How well do first-principles methods describe C10H2I2O2S2 (P21/c)?

### Volume
| source | value | notes |
|---|---|---|
| measured | 16.37 Å³/atom | 93 K, diffraction |
| r²SCAN+D4 | 16.34 Å³/atom | calculated |
| r²SCAN+D3(BJ) | 16.21 Å³/atom | calculated |
| r²SCAN+rVV10 | 15.92 Å³/atom | calculated |
| rVV10 | 15.9 Å³/atom | calculated |
| HSE06+D3(BJ) | 16.07 Å³/atom | calculated |
| CHGNet 0.3.0+D3(BJ) (machine-learned potential) | 15.34 Å³/atom | calculated |